Simulation summary

Formula	Symmetry	System	Method	Remark	Highest Γ-point phonon frequency [cm⁻¹]	lab value
zinc-blende CdS	F-43m	-1.5% biaxial strain in the (001) plane	PBE	without LO-TO splitting	226	CdS (F-43m): highest zone-centre phonon 246 cm⁻¹ (film, 4.1 nm, 100 K, in situ resonant Raman)
trigonal titanium tungsten aluminum carbide Ti3W3Al2C4	P-3m1	-	PET-MAD-S 1.6 (machine-learned potential)	without LO-TO splitting	653	-
trigonal Zn2HgSeTe2	P3m1	-2.4% biaxial strain in the (0001) plane	PET-OMat-S (machine-learned potential)	without LO-TO splitting	204	-
GaTe	-	sheet, +0.75% biaxial strain in its plane	PBE+D3(BJ)	without LO-TO splitting	280	-
WSSe	-	ultrathin sheet	AM05	without LO-TO splitting	417	-
hexagonal yttrium zinc silicide YZnSi	P-62m	-	PET-OMat-S (machine-learned potential)	without LO-TO splitting	295	-
hexagonal ordered Ta0.5Nb0.5N	P-6m2	-	PET-OMat-S (machine-learned potential)	without LO-TO splitting	514	-
monoclinic indium aluminum selenide InAlSe3	Cm	-	SevenNet-l3i5+D3(BJ) (machine-learned potential)	without LO-TO splitting	366	-
trigonal CuLuNBr	P3m1	-	PBE	without LO-TO splitting	588	-
TiSiC2	P3m1	at 3 GPa	PBE	without LO-TO splitting	805	-
rutile SnO2	P42/mnm	+1% biaxial strain in the (110) plane	LDA	without LO-TO splitting	732	unstrained SnO2 (rutile, P42/mnm): highest zone-centre phonon 776 cm⁻¹ (single crystal, B2g, Raman)
BaCaSn2O6	P4/mmm	-	rigid-ion Morse (force field)	without LO-TO splitting	790	-
Ba3ZrSn2O9	P4/mmm	-	SevenNet-l3i5 (machine-learned potential)	without LO-TO splitting	667	-
tetragonal lead calcium titanium oxide PbCaTi2O6	I-42m	-	PBEsol	without LO-TO splitting	797	-
hexagonal Nb3Au2S6Te	P-62m	-	PET-OMAD-S (machine-learned potential)	without LO-TO splitting	445	-
tetragonal calcium nickel gallium silicide CaNi2GaSi	I4mm	-	PET-OMat-S (machine-learned potential)	without LO-TO splitting	359	-
rhombohedral GaScSe2Te	R3m	-	optB88-vdW	without LO-TO splitting	258	-
rhombohedral ordered PbSe0.5Te0.5	R-3m	+1% biaxial strain in the (0001) plane, other dimensions held	PBE	without LO-TO splitting	115	-
chalcopyrite NaPN2	I-42d	-1.6% biaxial strain in the (001) plane	PBEsol	without LO-TO splitting	1100	-
ZrTiSi2	Pmmm	-	PET-OMat-S (machine-learned potential)	without LO-TO splitting	372	-
L12 Au3Pd	-	+3% uniaxial strain along [001], other dimensions held	PBEsol	without LO-TO splitting	161	-
hexagonal copper aluminum sulfide CuAlS2	P6_3/mmc	-	PBEsol	without LO-TO splitting	498	CuAlS2 (I-42d): highest zone-centre phonon 446 cm⁻¹ (single crystal, 300 K, Raman scattering)
TlPbI3	Cmcm	+3% shear strain between [001] and [100]	PBE	without LO-TO splitting	97	-
cubic magnesium titanium oxide MgTiO3	Pm-3m	-	r²SCAN	without LO-TO splitting	646	MgTiO3 (R-3): highest zone-centre phonon 714 cm⁻¹ (powder, 293 K, Raman spectroscopy)